Simulation summary

[BLYP] B₄NP₃ (space group R3m, rhombohedral): theoretical bandgap = 1.19 eV
[HSE03] potassium lithium gold oxide KLi₂AuO₂ (space group P1, triclinic): theoretical bandgap = 3.35 eV
[SCC-DFTB+LJ (tight binding)] C, sheet, -0.8% biaxial strain in its plane: theoretical bandgap = 0.00 eV
[PBEsol] barium lanthanum silicide BaLaSi₄ (space group P2/m, monoclinic): theoretical bandgap = 0.00 eV
[HSE06@PBE] GeS (germanium monosulfide), nanosheet, biaxially strained in plane by +1.5%: theoretical bandgap = 2.11 eV
[PBEsol] manganese vanadium carbide MnVC₂ (space group P6̄m2, hexagonal), under uniaxial strain of -2% in the [0001] direction: theoretical bandgap = 0.00 eV
[PBEsol] CsNaPb2Br6 (space group P4/mmm), at 3 GPa: theoretical bandgap = 1.26 eV
[HSEsol] tungsten molybdenum selenide W₃MoSe₈ (space group Pmm2, orthorhombic), (010) biaxial strain, ε = +0.75%: theoretical bandgap = 1.26 eV
[LDA] NiSi₂ (nickel disilicide) (space group Fm3̄m, cubic), under uniaxial strain of -3% in the [001] direction: theoretical bandgap = 0.00 eV
[HSE06@PBE] In₃P₂As (space group Pmn2₁, orthorhombic): theoretical bandgap = 0.80 eV
[AM05] ScGaAl2N4 (space group Cm), -4.5% uniaxial strain along [010]: theoretical bandgap = 2.80 eV
[MS2] cadmium mercury selenide CdHgSe₂ (space group P3m1, trigonal): theoretical bandgap = 0.00 eV
[HSE06@PBE] Li2CdSiTe4 (space group I-4): theoretical bandgap = 2.34 eV
[PBE] intermetallic MnAg₂Sn (space group Fm3̄m, cubic): theoretical bandgap = 0.00 eV
[GW (G0W0@PBE)] HfSiO₄ (hafnium silicate) (space group F4̄3m, cubic): theoretical bandgap = 7.05 eV; vs measured: HfSiO4 (amorphous): band gap 6.0 eV
[HSE06@PBE] BaSrOSe (space group P4/mmm, tetragonal), in the BaSrOS lattice: theoretical bandgap = 3.12 eV
[PBE] NaAgSc₂Te₂Se₂ (space group P4/mmm, tetragonal), +1.8% shear, axes [110] and [001]: theoretical bandgap = 0.00 eV
[PBE] intermetallic AuAgIn₆ (space group R3̄m, rhombohedral), in the AuAgTl₆ lattice: theoretical bandgap = 0.00 eV
[PBE] intermetallic CoCu₂ (space group I4/mmm, tetragonal): theoretical bandgap = 0.00 eV
[PBEsol0] GaAlAsBi (space group Pmm2, orthorhombic) (remark: doubtful: the k-mesh, or the interpolation on it, may be too coarse): theoretical bandgap = 0.59 eV
[PBE0@PBE] In₃AlB₂N₆ (space group Cm, monoclinic): theoretical bandgap = 2.40 eV
[PW91] coloradoite (mercury telluride), +2.4% strain along the [001] axis, no transverse cell relaxation: theoretical bandgap = 0.00 eV; vs measured: unstrained HgTe (F-43m): band gap 0.0 eV (300 K)
[WC] barium hafnium zirconium oxide Ba₂HfZrO₆ (space group P4/mmm, tetragonal), -1.5% strain along the [110] axis, no transverse cell relaxation: theoretical bandgap = 3.26 eV
[PBE0] orthorhombic strontium stannate (space group Pnma, orthorhombic): theoretical bandgap = 3.85 eV; vs measured: optical gap 3.88 eV (orthorhombic, powder, UV-Vis reflectance)
[r2SCAN] BaSrTi₂O₆ (BST50) (space group Pmm2, orthorhombic), under uniaxial strain of +1.6% in the [001] direction: theoretical bandgap = 2.49 eV; vs measured: Ba0.5Sr0.5TiO3 (alloy, Pm-3m): optical gap 3.96 eV (film)
[PBE] strontium hafnium tin oxide Sr₂HfSnO₆ (space group P4/mmm, tetragonal), pressure: 2.5 GPa: theoretical bandgap = 3.23 eV
[HSE06@PBE] Al₂AsSb (space group R3m, rhombohedral), (0001) biaxial strain, ε = +1.5%: theoretical bandgap = 0.85 eV
[PBEsol] IrAsI, sheet, -1.5% biaxial strain in its plane: theoretical bandgap = 0.00 eV
[r2SCAN0] CdZn3S2Se2 (space group P3m1), -2.4% uniaxial strain along [1-100]: theoretical bandgap = 2.66 eV
[PBE] TaW2N3 (space group P-6m2), -2% biaxial strain in the (0001) plane: theoretical bandgap = 0.00 eV
[mBJ] MnPS₃ (manganese phosphorus trisulfide) (space group C2/m, monoclinic): theoretical bandgap = 1.84 eV; vs measured: optical gap 2.94 eV (with localised transitions between d levels at lower energies, at 5 K)
[PBEsol] intermetallic Fe₂CoPd (space group Cmmm, orthorhombic): theoretical bandgap = 0.00 eV